Computed values

PBEsol gives gallium(III) oxide (Ga₂O₃) [R-3] (remark: without LO-TO splitting) a highest-frequency Γ mode without LO–TO splitting of 663 cm^-1. As measured, Ga2O3 (β, C2/m) has a highest zone-centre phonon of 772 cm⁻¹ (298 K, Ag(10), highest Raman-active mode).
r2SCAN gives Al₃InS₆ [Cm] (+2% biaxial strain parallel to (001)) (remark: without LO-TO splitting) a highest-frequency Γ mode without LO–TO splitting of 508 cm^-1.
r2SCAN+D3(BJ) gives C5P4 [R3c] (remark: without LO-TO splitting) a highest-frequency Γ mode without LO–TO splitting of 1556 cm^-1.
PBEsol gives TiSi₄C₅ [I-4] (remark: without LO-TO splitting) a highest-frequency Γ mode without LO–TO splitting of 809 cm^-1.
PBEsol predicts that CsRb4Cl5 [Immm] (remark: without LO-TO splitting) has a highest-frequency Γ mode without LO–TO splitting of 150 cm^-1.
MACE-MPA-0 (machine-learned potential) predicts that In₃Al₂P₃As₂ [Imm2] (remark: without LO-TO splitting) has a highest-frequency Γ mode without LO–TO splitting of 387 cm^-1.
HSE06 gives lead(II) sulfide (PbS) [P2₁/m] (remark: without LO-TO splitting) a highest-frequency Γ mode without LO–TO splitting of 265 cm^-1. Experiment gives PbS (Fm-3m) a highest zone-centre phonon of 65 cm⁻¹ (at 300 K).
PET-OMAD-S (machine-learned potential) gives Ti3WAl4 [C2/m] (remark: without LO-TO splitting) a highest-frequency Γ mode without LO–TO splitting of 350 cm^-1.
r2SCAN predicts that WV₂C₂ [R-3m] (at the lattice parameters of TiV₂C₂) (remark: without LO-TO splitting) has a highest-frequency Γ mode without LO–TO splitting of 649 cm^-1.
rVV10 gives Al4Se3S3 [Cm] (-1% uniaxial strain along [001]) (remark: without LO-TO splitting) a highest-frequency Γ mode without LO–TO splitting of 482 cm^-1.
r2SCAN predicts that InAlBP₃ [Pmn2₁] (remark: without LO-TO splitting) has a highest-frequency Γ mode without LO–TO splitting of 673 cm^-1.
PET-OMat-S (machine-learned potential) gives Ti₄Fe [I4/m] (external pressure of 6 GPa) (remark: without LO-TO splitting) a highest-frequency Γ mode without LO–TO splitting of 294 cm^-1.